First-principles data

Task: estimate the DFT-LDA result for Heusler NbRu2Al.
Answer: cell volume per atom 14.1 Å³/atom
As measured, it has a volume of 14.43 Å³/atom (diffraction).

Task: estimate the PET-OMat-S (machine-learned potential) result for hexagonal TiB2 (under biaxial strain of -1% in the (0001) plane).
Answer: strain energy 3.585 meV per atom and average in-plane stress (σxx + σyy)/2 (tensile > 0) -6.762 GPa

Q: What does DFT (PBEsol) give for scheelite CaWO4?
A: The calculated direct band gap is 3.995 eV.

Q: What does DFT-LDA give for rock-salt CsF (Fm-3m)?
A: The νH is 0.340, the speed of sound (longitudinal, polycrystalline) is 3.147 km s⁻¹, the transverse elastic wave velocity in the polycrystal is 1.550 km s⁻¹ and the Debye temperature from elastic constants is 178.2 K.
Experimentally, it has a Poisson's ratio of 0.318 (Voigt-Reuss-Hill average of Haussühl's measured elastic constants) and a Debye temperature of 245 K.

Task: estimate the PET-OMAD-S (machine-learned potential) result for lithium magnesium zinc arsenide (Li4Mg3ZnAs4) (#215).
Answer: cell volume per atom 18.8 Å³/atom

Q: What does PET-OMAD-S (machine-learned potential) give for half-Heusler CaAuBi?
A: The speed of sound (longitudinal, polycrystalline) is 3.156 km s⁻¹, the transverse elastic wave velocity in the polycrystal is 1.749 km s⁻¹ and the Debye temperature from elastic constants is 194.2 K.

Task: estimate the DFT (PBEsol) result for chalcopyrite LiGaTe2 (I-42d) (at 0.5 GPa).
Answer: hole effective mass (harmonic mean over directions) 0.330 m_e, G_Hill 12.29 GPa, Hill Young's modulus EH 32.63 GPa, c11 42.69 GPa and c12 22.26 GPa

Q: What does HSE06 hybrid DFT give for CdAs2O6 (#162) (P = 6 GPa)?
A: The calculated E_gap is 4.01 eV.

Task: estimate the DFT (PBE) result for Mo2CoNi (Pmmm) (remark: doubtful: it includes the strain energy of another functional's geometry).
Answer: E_form 0.01 eV/atom

Task: estimate the RPBE result for CdZnS2 (P-4m2) (-1.2% biaxial strain in the (001) plane).
Answer: lowest zone-center optical phonon frequency (negative if imaginary) 68.36 1/cm

Q: What does GW (G0W0@PBE) give for LT-TiPtGe?
A: The calculated E_gap is 1.28 eV.

Task: estimate the HSE06@PBE result for tetragonal LiInO2.
Answer: calculated direct band gap 4.116 eV

Task: estimate the PET-OMAD-S (machine-learned potential) result for ScGaPAs (#160).
Answer: E_form -0.57 eV/atom

Q: What does r2SCAN meta-GGA give for AuZn (Pm-3m) (on the lattice of CuZn)?
A: The N(E) within ~0.2 eV of EF is 0.196 states/eV per atom, the mean Fermi velocity ⟨vF⟩ is 15.86 10⁵ m/s, the intraband plasma frequency ωp (isotropic average) is 10.54 eV and the ρ0λ averaged over transport directions is 7.278 10⁻¹⁶ Ω m².

Q: What does DFT (PBE) give for wurtzite CdSe?
A: The calculated direct band gap is 0.508 eV.
Experiment gives it a band gap of 1.74 eV (hexagonal).

Task: estimate the r2SCAN meta-GGA result for Ru2AlSi (P4/mmm) (1 + 1 superlattice).
Answer: E_form -0.77 eV/atom

Task: estimate the r2SCAN meta-GGA result for Pd (#225) (P = 8 GPa).
Answer: N(E) within ~0.2 eV of EF 1.974 states/eV per atom, mean Fermi velocity ⟨vF⟩ 3.022 10⁵ m/s, intraband plasma frequency ωp (isotropic average) 7.585 eV and ρ0λ averaged over transport directions 4.312 10⁻¹⁶ Ω m²
In experiments on Pd (Fm-3m) at ambient pressure, the plasma energy is 5.5 eV.

Q: What does DFT (PBE) give for hexagonal MoP (under biaxial strain of +1.5% in the (10-10) plane)?
A: The calculated E_gap is 0.00 eV.
In experiments on unstrained MoP (P-6m2), the band gap is 0 eV (a metal, no gap).

Q: What does DFT (PBEsol) give for D022 TiAl3 (#139) (P = 6 GPa) (remark: without LO-TO splitting)?
A: The top zone-centre optical mode is 375 1/cm.

Q: What does PET-OMAD-S (machine-learned potential) give for alpha-Sn (Fd-3m) (+0.75% biaxial strain in the (110) plane)?
A: The strain energy is 0.948 meV per atom and the average in-plane stress (σxx + σyy)/2 (tensile > 0) is 0.578 GPa.

Task: estimate the HSE06@PBE result for InGaN2 (I-42d).
Answer: calculated direct band gap 1.476 eV
Measurements on In0.5Ga0.5N (alloy, wurtzite, P63mc) find a band gap of 1.75 eV (film, 295 K, optical absorption).

Q: What does r2SCAN meta-GGA give for SnIn2 intermetallic (#225)?
A: The E_form is 0.05 eV/atom.

Q: What does DFT (PBEsol) give for scandium aluminum nitride (Sc3AlN) (#221)?
A: The E_form is -1.16 eV/atom.

Task: estimate the DFT (PBE) result for AlPb3 intermetallic (#221).
Answer: maximum zone-centre phonon frequency ω_max of the modelled cell 89.61 1/cm

Task: estimate the DFT (PBEsol) result for gamma-ZrH.
Answer: cell volume per atom 12.7 Å³/atom
Measurements on ZrH (P42/mmc) find a volume of 13.01 Å³/atom (diffraction).

Task: estimate the r2SCAN meta-GGA result for NbSiC2 (#156) (remark: without LO-TO splitting).
Answer: top zone-centre optical mode 723 1/cm

Q: What does PET-OMAD-S (machine-learned potential) give for L12 AgPt3 (#221)?
A: The speed of sound (longitudinal, polycrystalline) is 4.025 km s⁻¹, the transverse elastic wave velocity in the polycrystal is 1.854 km s⁻¹ and the Debye temperature from elastic constants is 250.8 K.

Q: What does PET-OMAD-S (machine-learned potential) give for Nb3W3Al2 intermetallic (#155)?
A: The bulk elastic modulus is 192 GPa.

Task: estimate the MACE-MPA-0 (machine-learned potential) result for MgC2 (I4/mmm).
Answer: cell volume per atom 12.2 Å³/atom

Task: estimate the DFT (PBEsol) result for tantalum zirconium carbide (Ta2ZrC3) (#139).
Answer: N(E) within ~0.2 eV of EF 0.298 states/eV per atom, G_Hill 212.8 GPa, Hill Young's modulus EH 518.4 GPa, c11 575.9 GPa, c12 221.4 GPa and c13 115.4 GPa

Q: What does DFT (PBEsol) give for epsilon-TiH2 (I4/mmm)?
A: The c33 is 169.5 GPa, the c44 is 21.25 GPa, the νH is 0.419, the speed of sound (longitudinal, polycrystalline) is 6.828 km s⁻¹, the transverse elastic wave velocity in the polycrystal is 2.550 km s⁻¹ and the Debye temperature from elastic constants is 451.4 K.

Q: What does HSE06@PBE give for zinc-blende AlP (F-43m) (+2% uniaxial strain along [111], other dimensions held)?
A: The calculated direct band gap is 3.883 eV.
In experiments on unstrained AlP (F-43m), the smallest direct gap is 3.62 eV.